{"formula": "K6 P1 Sb1 Te8", "sg": "Amm2, No. 38", "xc": "PET-OMat-S (machine-learned potential)", "volume [Å³ per atom]": 39.7}
{"formula": "Al2 As1 Sb1", "sg": "R3m, No. 160", "case": "-4.5% strain applied along the [0001] axis", "xc": "MACE-MPA-0 (machine-learned potential)", "volume [Å³ per atom]": 25.8}
{"formula": "Mo1 N2 W1", "sg": "P3̄m1, No. 164", "case": "(0001) biaxial strain, ε = -1.5%", "xc": "DFT-PBEsol", "volume [Å³ per atom]": 9.7}
{"formula": "Ca1 Nb2 O6 Sr1", "sg": "P4/mmm, No. 123", "xc": "DFT-PBE", "volume [Å³ per atom]": 13.2}
{"formula": "As4 B2 Ba3", "sg": "P2₁2₁2₁, No. 19", "case": "external pressure of 2 GPa", "xc": "DFT-PBEsol", "volume [Å³ per atom]": 28.3}
{"formula": "orthorhombic tridymite (SiO2)", "sg": "C2221", "xc": "rigid-ion Morse (force field)", "volume [Å³ per atom]": 15.2, "measured": "volume 15.08 Å³/atom (diffraction)"}
{"formula": "TaNb2SbO10", "sg": "P4mm", "xc": "MACE-MPA-0 (machine-learned potential)", "volume [Å³ per atom]": 19.2}
{"formula": "Mg1 O2 Sn1", "sg": "P4mm, No. 99", "xc": "PBE+D3(BJ)", "volume [Å³ per atom]": 17.2}
{"formula": "Al1 As8 In7", "sg": "Pmm2, No. 25", "case": "(001) biaxial strain, ε = +3%", "xc": "DFT-PBEsol", "volume [Å³ per atom]": 28.2}
{"formula": "C3 Ge1 Mo3 Sn1", "sg": "P3m1, No. 156", "xc": "rVV10", "volume [Å³ per atom]": 16.9}
{"formula": "PbCdSSe", "sg": "R3m", "xc": "DFT-PBEsol", "volume [Å³ per atom]": 23.9}
{"formula": "Br1 Cl4 Li5", "sg": "I4/mmm, No. 139", "xc": "PET-OMat-S (machine-learned potential)", "volume [Å³ per atom]": 17.9}